Task: estimate the PBEsol result for WAs2 [P6422].
Answer: formation enthalpy 0.30 eV atom⁻¹

Task: estimate the RPA@r2SCAN result for Pt5In [P-62m].
Answer: formation enthalpy -0.23 eV atom⁻¹

Q: What does r2SCAN give for Br6PdRa [R-3m, no. 166]?
A: The formation enthalpy is -1.24 eV atom⁻¹.

Q: What does PET-OMat-S (machine-learned potential) give for ordered Ba0.5Sr0.5PdGaSn2 [Amm2, no. 38]?
A: The formation enthalpy is -0.62 eV atom⁻¹.

Task: estimate the r2SCAN result for Br4Cs2I2MnSr [I4/mmm, no. 139].
Answer: formation enthalpy -1.93 eV atom⁻¹

Task: estimate the PET-OMat-S (machine-learned potential) result for GaSiSrZn2 [I4mm, no. 107].
Answer: formation enthalpy -0.35 eV atom⁻¹

Q: What does LDA give for ZnTiF6 [Fm-3m] (remark: doubtful: it includes the strain energy of another functional's geometry)?
A: The formation enthalpy is -3.19 eV atom⁻¹.

Task: estimate the PET-OMAD-S (machine-learned potential) result for AsBaCs [P4/nmm, no. 129].
Answer: formation enthalpy -0.75 eV atom⁻¹

Task: estimate the HSE06 result for GeNNa [P63mc, no. 186].
Answer: formation enthalpy -0.16 eV atom⁻¹

Q: What does HSE06 give for ordered Si0.5Sn0.5 [Pnnm, no. 58] (remark: doubtful: it includes the strain energy of another functional's geometry)?
A: The formation enthalpy is 0.12 eV atom⁻¹.

Task: estimate the r2SCAN+D3(BJ) result for O3Sc2 [P63/mmc, no. 194].
Answer: formation enthalpy -3.78 eV atom⁻¹
Measurements on O3Sc2 (Ia-3) find a formation enthalpy of -1870 kJ/mol.

Task: estimate the PBEsol result for Ta2TiC3 [P4/nmm].
Answer: formation enthalpy -0.79 eV atom⁻¹

Task: estimate the rSCAN result for Al6CuTi [P4/mmm, no. 123] (remark: doubtful: it includes the strain energy of another functional's geometry).
Answer: formation enthalpy -0.19 eV atom⁻¹

Q: What does r2SCAN give for GeMnN2 [P63/mmc, no. 194]?
A: The formation enthalpy is -0.05 eV atom⁻¹.

Q: What does PBEsol give for GaIr2Ti [P4/mmm, no. 123]?
A: The formation enthalpy is -0.69 eV atom⁻¹.

Q: What does PBEsol give for Al2CdSe3Te [P1, no. 1]?
A: The formation enthalpy is -0.68 eV atom⁻¹.

Task: estimate the HSE06 result for BaAl2O4 [P6322].
Answer: formation enthalpy -3.17 eV atom⁻¹
Measurements on BaAl2O4 (P63) find a formation enthalpy of -2324 kJ/mol (298 K, Kubaschewski's thermochemical tables).

Q: What does PBEsol give for ordered Sc0.5In0.25Al0.25N [P4mm, no. 99]?
A: The formation enthalpy is -1.24 eV atom⁻¹.

Task: estimate the SevenNet-0 (machine-learned potential) result for Ru4Ni3PdP4 [P-43m].
Answer: formation enthalpy -0.47 eV atom⁻¹

Task: estimate the SCAN result for Ge12PbSi3 [P3m1, no. 156].
Answer: formation enthalpy 0.08 eV atom⁻¹

Q: What does PBEsol give for AlAs6BiIn6 [R3m, no. 160]?
A: The formation enthalpy is -0.14 eV atom⁻¹.

Task: estimate the HSE06+D3(BJ) result for Y3Si2 [R-3m].
Answer: formation enthalpy -0.43 eV atom⁻¹

Q: What does vdW-DF-cx give for Al3Sr2Zn [Cm, no. 8] (remark: doubtful: it includes the strain energy of another functional's geometry)?
A: The formation enthalpy is -0.33 eV atom⁻¹.

Q: What does HSE06 give for AuSn3Sr [I4mm, no. 107] (remark: doubtful: it includes the strain energy of another functional's geometry)?
A: The formation enthalpy is -0.42 eV atom⁻¹.